{"formula": "smithsonite (ZnCO3)", "sg": "R-3c", "case": "+1% biaxial strain in the (0001) plane", "xc": "GGA-PBEsol", "remark": "without LO-TO splitting", "top zone-centre optical mode [cm-1]": 1395, "experiment": "unstrained ZnCO3 (R-3c): highest zone-centre phonon 1408 cm⁻¹ (powder, Raman)"}
{"formula": "1T-HfSe2", "sg": "P-3m1", "xc": "rev-vdW-DF2", "remark": "without LO-TO splitting", "top zone-centre optical mode [cm-1]": 215}
{"formula": "Sn3Se2Te", "sg": "P-3m1", "xc": "rSCAN", "remark": "without LO-TO splitting", "top zone-centre optical mode [cm-1]": 151}
{"formula": "hexagonal Rb3As", "case": "-2% biaxial strain in the (0001) plane", "xc": "GGA-PBE", "remark": "without LO-TO splitting", "top zone-centre optical mode [cm-1]": 102}
{"formula": "ordered In0.5Ga0.5N", "sg": "P3m1, No. 156", "case": "+1% biaxial strain in the (0001) plane", "xc": "PET-OMat-S (machine-learned potential)", "remark": "without LO-TO splitting", "top zone-centre optical mode [cm-1]": 610}
{"formula": "Ni3O4", "sg": "Fd-3m, No. 227", "case": "+3% biaxial strain in the (001) plane", "xc": "GGA-PBEsol", "remark": "without LO-TO splitting", "top zone-centre optical mode [cm-1]": 621}
{"formula": "MgS", "sg": "F-43m, No. 216", "xc": "GGA-PBEsol", "remark": "without LO-TO splitting", "top zone-centre optical mode [cm-1]": 333, "experiment": "MgS (Fm-3m): highest zone-centre phonon 240 cm⁻¹ (infrared spectroscopy)"}
{"formula": "rutile SnO2", "xc": "SevenNet-l3i5 (machine-learned potential)", "remark": "without LO-TO splitting", "top zone-centre optical mode [cm-1]": 724, "experiment": "highest zone-centre phonon 782 cm⁻¹ (rutile, single crystal, B2g)"}
{"formula": "Na2MgSn", "sg": "P6_3/mmc, No. 194", "case": "-1% uniaxial strain along [0001]", "xc": "GGA-PBEsol", "remark": "without LO-TO splitting", "top zone-centre optical mode [cm-1]": 212}
{"formula": "CaCrO4", "sg": "I4_1/amd, No. 141", "case": "-1.5% biaxial strain in the (001) plane", "xc": "GGA-PBE", "remark": "without LO-TO splitting", "top zone-centre optical mode [cm-1]": 920}
{"formula": "Ba2SnTiO6", "sg": "P4/mmm, No. 123", "case": "+4.5% biaxial strain in the (001) plane, other dimensions held", "xc": "PET-OMat-S (machine-learned potential)", "remark": "without LO-TO splitting", "top zone-centre optical mode [cm-1]": 607}
{"formula": "ordered Ga0.25Sc0.75N", "sg": "P-6m2, No. 187", "xc": "GGA-PBE", "remark": "without LO-TO splitting", "top zone-centre optical mode [cm-1]": 630}
{"formula": "MoSeTe", "sg": "P-6m2, No. 187", "xc": "optB88-vdW", "remark": "without LO-TO splitting", "top zone-centre optical mode [cm-1]": 319}
{"formula": "HfSnO4", "sg": "Cmmm, No. 65", "case": "+1% uniaxial strain along [001], other dimensions held", "xc": "GGA-PBE", "remark": "without LO-TO splitting", "top zone-centre optical mode [cm-1]": 728}
{"formula": "δ-AuSn", "xc": "r²SCAN", "remark": "without LO-TO splitting", "top zone-centre optical mode [cm-1]": 155}
{"formula": "cubic GaP", "xc": "GFN1-xTB (tight binding)", "remark": "without LO-TO splitting", "top zone-centre optical mode [cm-1]": 300, "experiment": "highest zone-centre phonon 365 cm⁻¹ (zincblende, quoted experimental phonon frequency)"}
{"formula": "alpha-Pt2Si", "case": "+3.6% uniaxial strain along [100]", "xc": "GGA-PBEsol", "remark": "without LO-TO splitting", "top zone-centre optical mode [cm-1]": 351}
{"formula": "B2 TiAl", "sg": "Pm-3m", "xc": "PET-OMat-S (machine-learned potential)", "remark": "without LO-TO splitting", "top zone-centre optical mode [cm-1]": 314}
{"formula": "YAl2GaN4", "sg": "Cmmm, No. 65", "xc": "PET-MAD-S 1.6 (machine-learned potential)", "remark": "without LO-TO splitting", "top zone-centre optical mode [cm-1]": 770}
{"formula": "In4PAs2Sb", "sg": "Amm2", "xc": "GFN1-xTB (tight binding)", "remark": "without LO-TO splitting", "top zone-centre optical mode [cm-1]": 326}
{"formula": "rock-salt ZrC", "case": "at 15 GPa", "xc": "PET-MAD-S 1.6 (machine-learned potential)", "remark": "without LO-TO splitting", "top zone-centre optical mode [cm-1]": 443, "experiment": "ZrC (Fm-3m) at ambient pressure: zone-centre TO phonon 13 THz (zone-centre optical mode, TO and LO not distinguished)"}
{"formula": "B2 MgPd", "case": "+3% uniaxial strain along [001]", "xc": "GGA-PBEsol", "remark": "without LO-TO splitting", "top zone-centre optical mode [cm-1]": 256}
{"formula": "CsCl-type AlRu", "xc": "GGA-PBEsol", "remark": "without LO-TO splitting", "top zone-centre optical mode [cm-1]": 322}
{"formula": "Fe2Co3Ni", "sg": "Cm, No. 8", "xc": "SevenNet-0 (machine-learned potential)", "remark": "without LO-TO splitting", "top zone-centre optical mode [cm-1]": 255}
{"formula": "Ga3PBiSb", "sg": "P3m1, No. 156", "xc": "GGA-PBE", "remark": "without LO-TO splitting", "top zone-centre optical mode [cm-1]": 319}
{"formula": "Zr3C", "sg": "R-3c", "xc": "GGA-PBEsol", "remark": "without LO-TO splitting", "top zone-centre optical mode [cm-1]": 549}
{"formula": "Ga2CS", "sg": "P3m1, No. 156", "case": "+2.4% biaxial strain in the (10-10) plane", "xc": "GGA-PBEsol", "remark": "without LO-TO splitting", "top zone-centre optical mode [cm-1]": 616}
{"formula": "ZrBeSi", "sg": "P6_3/mmc, No. 194", "case": "-1.5% biaxial strain in the (10-10) plane", "xc": "CHGNet 0.3.0 (machine-learned potential)", "remark": "without LO-TO splitting", "top zone-centre optical mode [cm-1]": 522}
{"formula": "NaI", "sg": "Fm-3m", "case": "-4.5% uniaxial strain along [111]", "xc": "GGA-PBEsol", "remark": "doubtful; without LO-TO splitting", "top zone-centre optical mode [cm-1]": 134, "experiment": "NaI (Fm-3m): highest zone-centre phonon 115 cm⁻¹ (film, far-infrared transmission)"}
{"formula": "MgHgSeTe", "sg": "Pmm2, No. 25", "xc": "DFT-LDA", "remark": "without LO-TO splitting", "top zone-centre optical mode [cm-1]": 285}
{"formula": "In2GaAlSb4", "sg": "Cm", "xc": "PET-MAD-S 1.6 (machine-learned potential)", "remark": "without LO-TO splitting", "top zone-centre optical mode [cm-1]": 307}
{"formula": "Ta2MoHg", "sg": "Fm-3m, No. 225", "case": "at 12 GPa", "xc": "PET-OMat-S (machine-learned potential)", "remark": "without LO-TO splitting", "top zone-centre optical mode [cm-1]": 198}